DFT (PBEsol) predicts that LaHgGa (P6_3/mmc, hexagonal) has a density of states within about 0.2 eV of the Fermi level of 0.789 states/eV per atom.

r2SCAN meta-GGA gives MnGa2Al6 (P-62m, hexagonal) (uniaxially strained by +2% along [0001]) (remark: doubtful) a density of states within about 0.2 eV of the Fermi level of 0.338 states/eV per atom.

r2SCAN meta-GGA gives Sc4FeCo (P4/mmm, tetragonal) a density of states within about 0.2 eV of the Fermi level of 0.416 states/eV per atom, a spin polarisation near the Fermi level of 42.47 % and a largest spin moment on one atom of 1.222 μB.

DFT (PBEsol) gives Mn2AlB2 MAB phase a density of states within about 0.2 eV of the Fermi level of 0.547 states/eV per atom, a spin polarisation near the Fermi level of 17.83 % and a largest spin moment on one atom of 0.346 μB. Measurements on Mn2AlB2 (Cmmm) find an ordered moment of 0.71 μB (for Mn, 1.6 K, neutron powder diffraction).

DFT-LDA gives V2IrRh (Cmmm) (+1.8% shear strain between [100] and [001]) a density of states within about 0.2 eV of the Fermi level of 0.734 states/eV per atom.

DFT (PBEsol) gives ZrNb2Ti3Ge2Si (Amm2, orthorhombic) (under biaxial strain of +2.4% in the (010) plane, other dimensions fixed) a density of states within about 0.2 eV of the Fermi level of 0.366 states/eV per atom, an energy relative to the unstrained cell of 20.68 meV/atom and a mean in-plane stress, positive in tension of 8.049 GPa.

BEEF-vdW gives Ti3CrAl2C2 (P3m1) (remark: doubtful: the average over energy may be far from the value at the Fermi level itself, and can even change the other way) a density of states within about 0.2 eV of the Fermi level of 0.461 states/eV per atom.

r2SCAN meta-GGA gives Ti2Co2Pd2GaAl (P-4m2) a density of states within about 0.2 eV of the Fermi level of 0.351 states/eV per atom, a spin polarisation near the Fermi level of 48.10 % and a largest spin moment on one atom of 1.636 μB.

revTPSS gives ZrNbSiGe (Pmmm) a density of states within about 0.2 eV of the Fermi level of 0.572 states/eV per atom and a mean Fermi velocity of 5.247 10⁵ m/s.

r2SCAN meta-GGA gives Mo2B (P-31m, trigonal) a density of states within about 0.2 eV of the Fermi level of 0.501 states/eV per atom.

DFT-LDA predicts that CrB-type MnB has a density of states within about 0.2 eV of the Fermi level of 0.843 states/eV per atom, a mean Fermi velocity of 2.237 10⁵ m/s, a spin polarisation near the Fermi level of 29.94 % and a largest spin moment on one atom of 1.484 μB.

r2SCAN+rVV10 gives NiPd5Si3 (I-4m2, tetragonal) (uniaxially strained by -0.5% along [100]) a density of states within about 0.2 eV of the Fermi level of 0.457 states/eV per atom, an energy relative to the unstrained cell of 0.228 meV/atom and a uniaxial stress, positive in tension of -0.825 GPa.